Calculated properties

SevenNet-l3i5 (machine-learned potential) predicts that antiperovskite Ca3BiN in Pm-3m has a G_H of 35.72 GPa, a polycrystalline Young's modulus (Hill) of 87.77 GPa, a second-order elastic constant C11 of 101.2 GPa, a second-order elastic constant C12 of 30.29 GPa and a second-order elastic constant C44 of 35.90 GPa.
revPBE gives cubic WAl2 in Fm-3m (fixed TaAl2 cell) (remark: doubtful) an average DOS within approximately ±0.2 eV of the Fermi level of 1.247 states/eV per atom.
In the lab, CaB2SnO6 (R-3) at ambient pressure shows a volume of 10.96 Å³/atom (diffraction). PBE gives CaB2SnO6 in R-3 (at 8 GPa) a volume of 10.7 Å^3/atom.
PBE gives monoclinic ordered In0.2Ga0.8P0.2As0.8 in Cm a volume of 24.2 Å^3/atom.
PBEsol predicts that Mg2CdZnO4 in P4mm (+1.6% uniaxial strain along [110]) (remark: without LO-TO splitting) has a highest-frequency Γ mode without LO–TO splitting of 569 cm-1.
SevenNet-0+D3(BJ) (machine-learned potential) predicts that tetragonal Sr2HfSnO6 in I4/m (+1% strain applied along the [110] axis) (remark: without LO-TO splitting) has a highest-frequency Γ mode without LO–TO splitting of 768 cm-1.
PET-OMat-S (machine-learned potential) predicts that orthorhombic La2Al3Pb in Pmm2 has a heat of formation of -0.45 eV atom⁻¹.
Measurements on CoSe2 (phase not stated) find a band gap of 0 eV (a metal, no gap). PBE predicts that orthorhombic CoSe2 has a calculated band gap of 0.00 eV.